Simulation summary

DFT-PBEsol gives As2In3P in Pm (Pm order with 50% unlike pairs) a cell volume per atom of 27 Å³/atom.
In the lab, As2S3 (phase not stated) at ambient pressure shows a smallest direct gap of 2.9 eV (single crystal, 10 K, strong direct-transition edge, optical absorption). r2SCAN+D3(BJ) predicts that anorpiment (As2S3) (at 2 GPa) has a calculated smallest valence-to-conduction band gap at the same k-point of 2.054 eV.
Experimentally, Ba2IrO4 (I4/mmm) has a band gap of 0.11 eV (film, 295 K, optical absorption edge). DFT-HSE06 gives Ba2IrO4 in I4/mmm (-1% biaxial strain in the (001) plane) a calculated band-gap energy of 0.0 eV.
HSE06+D3(BJ) gives NbS3Te3W2 in Cm a calculated band-gap energy of 0.0 eV.
DFT-HSE06 predicts that Cr2Cu2SbS6 in C2/m (spins parallel) has a highest spin moment of any atom of 2.671 Bohr magnetons.
DFT (LDA) predicts that CdFe2Mn in P4/mmm (remark: doubtful) has an incompressibility of 159 GPa.
DFT-r2SCAN gives BiNbO4 in Cmcm an electron effective mass m* of 0.79 m_e.
PET-OMAD-S (machine-learned potential) gives BaBiBrCa in R-3m (-3% uniaxial strain along [1-100]) a strain energy of 2.555 meV atom⁻¹ and a uniaxial stress (+ tensile, − compressive) of -0.750 GPa.
DFT-PBEsol predicts that AgPdSn6 in R-3 has a lowest zone-center optical phonon frequency (negative if imaginary) of 27.94 cm^-1.
DFT-r2SCAN gives MoFeIrSn in R3m a DOS near EF (about ±0.4 eV) of 0.629 states/eV per atom and a highest spin moment of any atom of 3.097 Bohr magnetons.
WC gives InScPt2Ga2 in P-3m1 (at 2.5 GPa) a DOS near EF (about ±0.2 eV) of 0.447 states/eV per atom.
DFT-r2SCAN gives Br2O6Sr in C2/c a hole conductivity effective mass (directional harmonic mean) of 2.350 m_e, a modulus of rigidity (Hill average) of 18.95 GPa, a Hill Young's modulus EH of 47.24 GPa, an isotropic Poisson ratio (VRH) of 0.246 and a polycrystalline longitudinal sound velocity of 3.820 km s⁻¹.
rVV10 predicts that C4H5BrIN3 in P-1 (remark: doubtful) has an electron effective mass m* of 4.67 m_e.
In experiments on MnS (P63mc), the density is 3.248 g/cm³ (wurtzite) and a = 3.976, c = 6.432 Å (γ, zincite type). DFT-HSE06 gives MnS in P63mc (remark: not the ground state) a ρ_calc of 3.144 g/cm^3, an average nearest-neighbor distance of 2.461 Å, a cell parameter a of 4.043 Å, a c of 6.491 Å and an average distance from the Mn site to its 4 nearest neighbors of 2.462 Å.
DFT (LDA) gives Mo3Ti2 in R-3m a DOS near EF (about ±0.2 eV) of 0.911 states/eV per atom.
DFT-PBEsol predicts that ordered TiTa0.5Nb0.5RuAl5 in I4/mmm has a DOS near EF (about ±0.4 eV) of 0.646 states/eV per atom.
DFT-r2SCAN gives Fe2Pt in P-3m1 a cell volume per atom of 13 Å³/atom.
In the lab, Li2Se (Fm-3m) shows a volume of 18.05 Å³/atom (diffraction). PET-OMAD-S (machine-learned potential) predicts that Li2Se in Pn-3m has a cell volume per atom of 27 Å³/atom.
MACE-MPA-0 (machine-learned potential) gives Sc4PdPt2Ga in R-3m a cell volume per atom of 18 Å³/atom.
DFT-r2SCAN gives Al2GaP3 in Cc (-1% uniaxial strain along [100]) an electron effective mass m* of 0.34 m_e.
MACE-MPA-0 (machine-learned potential) predicts that ordered Co2Si0.5Ge0.5 in Pmc21 has a heat of formation of -0.3 eV/atom.
DD-RSH-CAM+SOC gives BaHg3Mg2O6 in C2/m a calculated band-gap energy of 4.5 eV.
DFT-PBEsol predicts that CoGaGe in P4/nmm (remark: without LO-TO splitting) has a highest optical phonon frequency at Γ of 278 cm^-1.
optB86b-vdW gives CoPd2PtSe6 in R-3 a DOS near EF (about ±0.2 eV) of 0.557 states/eV per atom.
MACE-MPA-0 (machine-learned potential) predicts that ordered CdS0.4Se0.4Te0.2 in P1 (Cm order with 47% unlike pairs) has a cell volume per atom of 24 Å³/atom.
DFT-r2SCAN predicts that AgMgPd2 in P4/mmm has a Debye characteristic temperature from elastic data of 289.8 K.
MACE-MPA-0 (machine-learned potential) predicts that Ti4InCN2 in P-6m2 has an incompressibility of 204 GPa.
DFT-PBEsol gives Ge2LaPt2 in P4/nmm a heat of formation of -1.0 eV/atom.
DFT-PBEsol predicts that C4H7I2NSe2 in Cc (on the lattice of C4H7I2NS2) has an average nearest-neighbor distance of 1.441 Å and a Se-site bond distance averaged over the first neighbor shell of 1.904 Å.
DFT-PBEsol gives BaCa3S4 in P4/mmm a modulus of rigidity (Hill average) of 34.23 GPa, a Hill Young's modulus EH of 85.13 GPa, an elastic constant C11 of 97.23 GPa, an elastic constant C12 of 46.98 GPa and an elastic constant C13 of 20.95 GPa.
Experiment gives CSi (P63mc) a formation enthalpy of -66.6 kJ/mol (4H). DFT-HSE06 predicts that 4H-CSi (started as P63mc) (remark: doubtful: it includes the strain energy of another functional's geometry) has a heat of formation of -0.3 eV/atom.
DFT-r2SCAN predicts that Fe2MnNi5Pt2 in P4/mmm (+1% uniaxial strain along [100]) has a DOS near EF (about ±0.2 eV) of 0.933 states/eV per atom, a near-EF spin polarization of -57.94 % and a highest spin moment of any atom of 3.643 Bohr magnetons.